Calculated properties

| Compound | Space group | System | Method | Remark | top zone-centre optical mode [cm-1] | experiment |
|---|---|---|---|---|---|---|
| ZnLiCsSe₂ | No. 119 | on the lattice of CsLiZnS2 | GGA-PBEsol | without LO-TO splitting | 411 | - |
| AlB2-type ZrB₂ | No. 191 | - | HSE12+SOC | without LO-TO splitting | 809 | - |
| AlAsO₄ | No. 4 | - | GGA-PBEsol | without LO-TO splitting | 1077 | - |
| Ag₂KRbTe₂ | No. 164 | - | MACE-MPA-0 (machine-learned potential) | without LO-TO splitting | 136 | - |
| FrAgF5 | C2/m | +2% biaxial strain in the (010) plane | PET-MAD-S 1.6 (machine-learned potential) | without LO-TO splitting | 605 | - |
| MnFe2 | Cmcm | +1.2% biaxial strain in the (100) plane | GGA-PBEsol | without LO-TO splitting | 309 | - |
| ordered GaP₀.₇₅Sb₀.₂₅ | No. 38 | on the lattice of In4P3Sb | optPBE-vdW | without LO-TO splitting | 253 | - |
| pyrophanite (MnTiO3) | R-3 | - | GGA-PBEsol | without LO-TO splitting | 630 | highest zone-centre phonon 684 cm⁻¹ (ilmenite, ceramic, 300 K, Raman spectroscopy) |
| PbSn₄Si₃ | No. 160 | on the lattice of Sn4GeSi3 | r²SCAN | without LO-TO splitting | 473 | - |
| InAlAsSb | R3m | - | PET-OMat-S (machine-learned potential) | without LO-TO splitting | 312 | - |
| Na₂Rb₂SeTe | No. 99 | - | PET-OMAD-S (machine-learned potential) | without LO-TO splitting | 185 | - |
| InAu₃Sc₄ | No. 166 | at 3 GPa | MACE-MPA-0 (machine-learned potential) | without LO-TO splitting | 197 | - |
| SnSrO₃ | No. 63 | +1.6% uniaxial strain along [100] | r²SCAN | without LO-TO splitting | 677 | - |
| Al₃Au₂ | No. 164 | - | EAM (force field) | without LO-TO splitting | 254 | - |
| C15 Co₂Ti | - | +3% biaxial strain in the (110) plane | PET-MAD-S 1.6 (machine-learned potential) | without LO-TO splitting | 376 | - |
| Hg₃SeTe₂ | No. 119 | -0.75% uniaxial strain along [100] | PET-OMAD-S (machine-learned potential) | without LO-TO splitting | 148 | - |
| NaSbSe₂ | No. 166 | on the lattice of NaGdSe2 | HSE | without LO-TO splitting | 188 | - |
| beta-InSe | - | +1% uniaxial strain along [11-20] | HSE06+D3 | without LO-TO splitting | 228 | unstrained InSe (P63/mmc): highest zone-centre phonon 227 cm⁻¹ (micro-Raman at room temperature) |
| MgCaSF₂ | No. 99 | - | GGA-PBEsol | without LO-TO splitting | 470 | - |
| AlInMgO₄ | No. 160 | - | vdW-DF-cx | without LO-TO splitting | 706 | - |
| In3Ga3AlAs7 | R3m | - | GGA-PBEsol | without LO-TO splitting | 357 | - |
| ordered Hf₀.₅Ti₁.₅P | No. 107 | - | HSE | without LO-TO splitting | 419 | - |
| MoW3 | Immm | -1% biaxial strain in the (010) plane | GGA-PBEsol | without LO-TO splitting | 260 | - |
| CdCo3O4 | P-4m2 | - | r²SCAN | not the ground state; without LO-TO splitting | 482 | - |